Within PET-OMat-S (machine-learned potential), wurtzite BP (P63mc) is found to have a bulk modulus of 157 GPa. In experiments on BP (F-43m), the bulk modulus is 172 GPa.
stishovite (SiO2) (P42/mnm, No. 136) was studied in HSE06@PBE, where its computed smallest direct gap equals 7.738 eV. In the lab, it shows an optical gap of 8.75 eV (single crystal, 290 K, optical absorption threshold).
Within WC, antiperovskite MnFe3N (uniaxial strain ε = -1% along [110]) is found to have a net magnetization of 1.81 μB per atom.
rhombohedral InBP2 (R3m, No. 160) (1.5 GPa) was studied in PBEsol, where its a-axis length equals 3.596 Å, its c lattice constant equals 18.76 Å, its crystal density equals 4.447 g/cc, its mean nearest-neighbour (NN) spacing equals 2.108 Å, its shortest center-to-vertex distance in the B coordination polyhedron equals 1.928 Å and its first-shell B bond distance (max.) equals 2.156 Å.
h-BN (P63/mmc, No. 194) ((0001) biaxial strain, ε = +0.75%) was studied in r²SCAN+rVV10 (remark: without LO-TO splitting), where its highest Γ-point phonon frequency equals 1327 cm^-1. In experiments on unstrained BN (hexagonal, AA' stacking, P63/mmc), the highest zone-centre phonon is 1366 cm⁻¹ (Raman spectroscopy).
Within r²SCAN+D3(BJ)-ATM, a two-dimensional (2D) nanosheet of HfSTe is found to have a CBM depth below vacuum of 4.59 eV.
Within PBE, Co5Pd3 (P-6m2) (+1% uniaxial strain along [0001]) is found to have a net magnetization of 1.18 μB per atom.
GaInAs2 (P3m1) was studied in PBE0, where its computed smallest direct gap equals 1.469 eV. When Ga0.5In0.5As (alloy, F-43m) is measured, the band gap is 0.72 eV (polycrystal, 300 K, direct, n = 5e16 to 2.5e18 cm-3, photoconductivity).
rhombohedral CoNiO2 (R-3m, No. 166) (uniaxial strain ε = +1.5% along [0001]) was studied in PET-OMat-S (machine-learned potential), where its average volume per atom equals 9.7 A^3/atom.
hexagonal HfO2 (P6222, No. 180) was studied in SevenNet-l3i5+D3(BJ) (machine-learned potential), where its total energy with respect to the rutile-type structure equals 367.2 meV atom⁻¹.
Within LAK, siderite (FeCO3) (R-3c, No. 167) ((0001) biaxial strain, ε = -0.8%) is found to have a computed band gap of 0.00 eV.
Within PBE, orthorhombic Zr2CrSi6 (C222, No. 21) (ε_biax = -3.6% in the (100) plane, all other strains zero) is found to have a DOS within ~0.2 eV of E_F of 0.295 states/eV per atom, an E_strained − E_unstrained of 50.33 meV atom⁻¹ and an average in-plane stress (tensile positive) of -16.17 GPa.
Within LDA, trigonal BaBrI (P3m1, No. 156) is found to have a bulk modulus of 17 GPa.
Within PET-OMat-S (machine-learned potential), L21 LaCu2In (uniaxial strain ε = -4.5% along [111]) is found to have a lowest q = 0 optical phonon frequency ν_opt (minus sign if imaginary) of 71.41 cm^-1.
tetragonal SiS2 (I-42d, No. 122) (-4.5% [100] uniaxial strain, lateral dimensions fixed) was studied in HSEsol, where its computed smallest direct gap equals 3.712 eV.
Within PBE, HfSnO4 (Cmmm) is found to have a crystal density of 7.882 g/cc, a mean nearest-neighbour (NN) spacing of 2.093 Å, an a-axis length of 6.847 Å, a length of lattice vector b of 6.897 Å, a c lattice constant of 3.223 Å and an average nearest-neighbor distance at the 6-coordinate Sn site of 2.100 Å.
Within PBEsol, tetragonal CaMnBi2 (I-4m2, No. 119) (+4.5% [100] uniaxial strain, lateral dimensions fixed) is found to have a net magnetization of 0.00 μB per atom.
LiTaSe3 (R-3c) was studied in r2SCAN, where its enthalpy of formation equals -0.88 eV/atom.
Co2PCl (R3m) (at 2 GPa) was studied in LDA, where its net magnetization equals 0.29 μB per atom.
cubic perovskite CsCaF3 (Pm-3m, No. 221) ((001) biaxial strain, ε = +2%) was studied in PBE0@PBE, where its computed smallest direct gap equals 10.01 eV.
monoclinic Cs3KAg2Sb2 (Pm, No. 6) ((001) biaxial strain, ε = +3%) was studied in PBE, where its first-shell Cs bond distance (max.) equals 4.686 Å and its (001) out-of-plane strain equals -3.604 %.
trigonal Cs2NbF6 (P-3m1, No. 164) was studied in revTPSS (remark: doubtful: it includes the strain energy of another functional's geometry), where its enthalpy of formation equals -2.85 eV/atom.
Within PBE, orthorhombic YNiGa (Pnma, No. 62) is found to have an enthalpy of formation of -0.65 eV/atom.
monoclinic NbW3S3Se5 (Pm, No. 6) was studied in r²SCAN+rVV10 (remark: doubtful: it includes the strain energy of another functional's geometry), where its enthalpy of formation equals -0.80 eV/atom.
orthorhombic Sn2ZrTiO6 (Pmm2, No. 25) was studied in HSE06, where its computed smallest direct gap equals 2.660 eV.
monoclinic IrPdNi2Si4 (Pm, No. 6) ((010) biaxial strain, ε = +2%) was studied in PBE, where its DOS within ~0.2 eV of E_F equals 0.292 states/eV per atom.
trigonal Ga4TeSeS2 (P3m1, No. 156) was studied in PBE+D3(BJ), where its crystal density equals 4.685 g/cc, its mean nearest-neighbour (NN) spacing equals 2.450 Å, its a-axis length equals 3.778 Å, its c lattice constant equals 31.52 Å and its average nearest-neighbor distance at the 4-coordinate Ga site equals 2.468 Å.
Within PBE, rock-salt InN (Fm-3m) (remark: doubtful) is found to have a DOS within ~0.4 eV of E_F of 0.039 states/eV per atom.
Within PBE, Nb2FeNiS2 (Pm) (remark: doubtful) is found to have an enthalpy of formation of -0.42 eV/atom.
Within MACE-MPA-0 (machine-learned potential), Sc2InGaSe6 (R3) is found to have an average volume per atom of 24.4 A^3/atom.
Within rSCAN, rhombohedral CoAuIn4 (R-3m, No. 166) is found to have an average volume per atom of 21.5 A^3/atom.
Within PET-OMAD-S (machine-learned potential), hexagonal Ni2PAs (P-6m2, No. 187) ((0001) biaxial strain, ε = +2%) (remark: without LO-TO splitting) is found to have a highest Γ-point phonon frequency of 341 cm^-1.